Calculated properties

compound & space group & case & functional & remark & result & experimental value \\
\hline
TiRuO3 & Cc & - & r2SCAN & - & minimum Ru–neighbor distance d_min 2.049 angstrom & - \\
ordered Sn0.2Si0.8C & I-4m2 & +0.75% (001) biaxial strain & MACE-MPA-0 (machine-learned potential) & - & strain energy per atom 1.203 meV atom⁻¹; mean in-plane normal stress in the tension-positive convention 2.201 GPa & - \\
ZrSnS4 & P-4m2 & - & LDA & doubtful & density of states within about 0.2 eV of the Fermi energy 0.128 states/eV per atom & - \\
MnAl2O4 spinel & Fd-3m & -2.4% biaxial strain in the (001) plane & PBEsol & - & atomic volume 9.6 A^3/atom & - \\
ordered Ge0.5Sn2.5N4 & I-4 & - & PET-OMat-S (machine-learned potential) & - & Voigt–Reuss–Hill shear modulus 45.00 GPa; VRH Young's modulus 115.7 GPa; stiffness matrix element C11 116.1 GPa; stiffness matrix element C12 84.27 GPa; stiffness matrix element C13 72.24 GPa; stiffness matrix element C33 120.3 GPa & - \\
ZnPTe3 & R-3 & - & rev-vdW-DF2 & - & formation energy per atom -0.02 eV/atom & - \\
Sn2CSi & P3m1 & - & r²SCAN+rVV10 & doubtful: it includes the strain energy of another functional's geometry & formation energy per atom 0.56 eV/atom & - \\
Ga2AlAs3 & Imm2 & - & B3LYP & - & calculated minimum direct band gap 2.020 eV & - \\
Li3In2 & P-3m1 & cell parameters taken from Au3In2 & PBE & doubtful & density of states within about 0.2 eV of the Fermi energy 0.337 states/eV per atom & - \\
Cd2Sn2GeO8 & C2/m & - & TPSS & doubtful & mh* (harmonic average over directions) 1.299 m_0 & - \\
PbGe2Si3N8 & Pm & - & PBEsol & - & electron effective mass m* 0.42 m_0 & - \\
GaPbTe & R-3m & -1.5% (0001) biaxial strain & r²SCAN+rVV10 & - & atomic volume 31.2 A^3/atom & - \\
TaSiC2 & P3m1 & - & SevenNet-l3i5 (machine-learned potential) & - & stiffness matrix element C44 50.26 GPa & - \\
InGaNSb & Pmm2 & - & MS2 & - & density of states within about 0.2 eV of the Fermi energy 0.278 states/eV per atom; average electron speed at the Fermi level 7.736 10⁵ m/s & - \\
In4Ga3N7 & R3m & - & PBE & - & atomic volume 14.2 A^3/atom & - \\
NiCo2Se4 & Fd-3m & -3% biaxial strain in the (001) plane & PBEsol & - & density of states within about 0.4 eV of the Fermi energy 0.480 states/eV per atom; strain energy per atom 19.41 meV atom⁻¹; mean in-plane normal stress in the tension-positive convention -6.474 GPa & - \\
δ-NbN & - & - & PBE & - & density of states within about 0.2 eV of the Fermi energy 0.501 states/eV per atom; Voigt–Reuss–Hill shear modulus 124.3 GPa; VRH Young's modulus 328.8 GPa; stiffness matrix element C11 643.4 GPa; stiffness matrix element C12 141.2 GPa; stiffness matrix element C44 74.41 GPa & shear modulus 165 GPa (Voigt average of elastic constants measured by neutron scattering), Young's modulus 400 GPa (sound velocity), C11 608 GPa (295 K, neutron scattering), C12 134 GPa (295 K, neutron scattering), C44 117 GPa (295 K, neutron scattering) \\
ScPS4 & I-4 & - & PET-OMAD-S (machine-learned potential) & doubtful: it relaxed to a cell whose proportions differ from the given one's by over 8% & stiffness matrix element C11 42.24 GPa; stiffness matrix element C12 24.23 GPa; stiffness matrix element C13 11.84 GPa; stiffness matrix element C33 23.62 GPa; stiffness matrix element C44 13.07 GPa & - \\
Y4As2S3 & P-6m2 & - & PBEsol & - & atomic volume 24.6 A^3/atom & - \\
Hf2TiNiSi4 & Pm & - & optB86b-vdW & - & density of states within about 0.2 eV of the Fermi energy 0.566 states/eV per atom & - \\
ordered ZnSe0.25S0.75 & P-43m & under 5 GPa & PBEsol & - & frequency of the lowest Γ-point optical mode (negative values denote imaginary frequencies) 74.43 cm^-1; direction-averaged optical dielectric constant 6.344; orientationally averaged refractive index in the long-wavelength limit 2.519; ne − no 0.000 & - \\
CoNi3Al4 & Pm & - & PBE & - & atomic volume 12.3 A^3/atom & - \\
WO3 & Pm-3m & uniaxial strain ε = -1.6% along [001] & PBE0@PBE & - & calculated band-gap energy 2.80 eV & unstrained WO3 (P21/c): band gap 2.75 eV \\
4H-SiC & - & uniaxial strain ε = -3% along [0001] & MEAM (force field) & - & strain energy per atom 16.81 meV atom⁻¹; applied uniaxial stress (σ > 0 for tension) -16.82 GPa & - \\